{"compound": "rhombohedral bismuth(0001) surface", "system": "3.9 Å film", "method": "LDA", "remark": "doubtful: it includes the strain energy of another functional's geometry", "surface energy [J/m²]": 0.28, "lab value": "Bi (phase not stated): mean surface energy = 0.55 J/m² (523 K)"}
{"compound": "ZnHgSeTe", "space_group": "R3m", "method": "PET-MAD-S 1.6+D3(BJ) (machine-learned potential)", "energy of formation [eV per atom]": -0.40}
{"compound": "GaInPSb(11-20) surface", "space_group": "P3m1", "system": "4.2 Å film", "method": "PBEsol", "mean distance to the nearest neighbour [Å]": 2.430, "distance between the film's outermost nuclei [Å]": 3.215, "shortest distance between two atoms [Å]": 2.297}
{"compound": "BiNaSSe", "space_group": "R3m", "system": "Zn-for-Na substitution, 1 in 7", "method": "revPBE", "remark": "doubtful: the moment doesn't fit the electron count, so bands are partly filled on this k-mesh", "net spin moment of the cell [μB]": 0.761, "largest spin moment on one atom [μB]": 0.166}
{"compound": "hexagonal diamond silicon", "space_group": "P6₃/mmc", "system": "neutral vacancy, 48-atom cell", "method": "vdW-DF-cx", "computed gap between filled and empty levels [eV]": 0.000}
{"compound": "matlockite-type BaFCl(100) surface", "system": "8.9 Å film", "method": "rev-vdW-DF2", "ionization potential [eV]": 6.54}
{"compound": "L12 Ni₃Mn", "space_group": "Pm-3m", "method": "PBE", "density of states within about 0.2 eV of the Fermi level [states/eV per atom]": 1.012, "mean Fermi velocity [10⁵ m/s]": 2.639, "spin polarisation near the Fermi level [%]": 6.93, "largest spin moment on one atom [μB]": 3.148, "lab value": "ordered moment = 3.15 μB (for Mn, atomically ordered alloy, approximate value)"}
{"compound": "Cd4SSeTe2", "space_group": "R3m", "method": "r²SCAN", "hole mass (harmonic mean over directions) [m_e]": 0.232}
{"compound": "Zn₃S₂Se", "space_group": "P3m1", "system": "neutral Zn-site vacancy (next to 4 S), 24-atom cell", "method": "SCAN", "remark": "doubtful: the moment doesn't fit the electron count, so bands are partly filled on this k-mesh", "computed widest gap near the Fermi level [eV]": 2.356, "computed gap between filled and empty levels [eV]": 0.000}
{"compound": "ordered Ta₀.₅Nb₀.₅C(11-20) surface", "space_group": "P-6m2", "system": "5.5 Å film", "method": "LDA", "work function [eV]": 4.20}
{"compound": "ordered Cd₀.₇₅Zn₀.₂₅Se", "space_group": "P3m1", "system": "Ga-for-Cd substitution (site 1 of 3), 1 in 12", "method": "PBE", "remark": "doubtful: it includes the strain energy of another functional's geometry", "substitution energy [eV]": 0.68}
{"compound": "tungstenite (tungsten disulfide)", "space_group": "P6₃/mmc", "system": "isolated sheet, 1 layer", "method": "PET-OMAD-S+D3(BJ) (machine-learned potential)", "cleavage energy [J/m²]": 0.91}
{"compound": "NiFe₂(0001) surface", "space_group": "P-3m1", "system": "12.3 Å film", "method": "PBE", "net moment [μB per atom]": 2.04}
{"compound": "ordered NbAs₀.₅P₀.₅(010) surface", "space_group": "Imm2", "system": "5.1 Å film", "method": "PBEsol", "mean distance to the nearest neighbour [Å]": 2.496, "distance between the film's outermost nuclei [Å]": 3.396, "shortest distance between two atoms [Å]": 2.445}
{"compound": "SnPbSSe(11-20) surface", "space_group": "R3m", "system": "8.5 Å film", "method": "HSE06", "computed smallest direct gap [eV]": 1.733}
{"compound": "In₄TeSe₂S", "space_group": "P3m1", "system": "P-for-Te substitution, 1 in 4", "method": "PBE+D3(BJ)", "lattice constant a [Å]": 4.044, "lattice constant c [Å]": 16.73, "mean distance from the doped site to its 3 nearest neighbours [Å]": 2.519, "change in volume per atom [%]": -2.439}
{"compound": "nickel monosilicide(010) surface", "space_group": "Pmmn", "system": "16.3 Å film", "method": "LDA", "work function [eV]": 4.96, "lab value": "NiSi (Pnma): work function = 4.82 eV"}
{"compound": "antifluorite lithium sulfide(110) surface", "space_group": "Fm-3m", "system": "6.1 Å film", "method": "HSE06", "ionization potential [eV]": 6.05}
{"compound": "alpha-PbO2-type titanium dioxide(001) surface", "system": "7.3 Å film", "method": "PBEsol", "mean distance to the nearest neighbour [Å]": 1.849, "distance between the film's outermost nuclei [Å]": 6.402, "shortest distance between two atoms [Å]": 1.792}
{"compound": "VNbO4", "space_group": "P-421m", "method": "PBEsol", "volume [Å³ per atom]": 10.8}
{"compound": "Fe₂AsI", "space_group": "P4mm", "system": "isolated sheet, 4 layers", "method": "rev-vdW-DF2", "remark": "doubtful", "work function [eV]": 5.32}
{"compound": "ordered Zr₀.₅Ti₀.₅O₂", "space_group": "P2₁", "method": "MACE-MPA-0+D3(BJ) (machine-learned potential)", "volume [Å³ per atom]": 10.8}
{"compound": "L12 Pt₃Sc", "method": "PBE", "lattice constant a [Å]": 4.001, "lab value": "a = 3.958 Å (diffraction)"}
{"compound": "AlLiSiGeO₆", "space_group": "C2", "method": "SevenNet-0 (machine-learned potential)", "volume [Å³ per atom]": 10.5}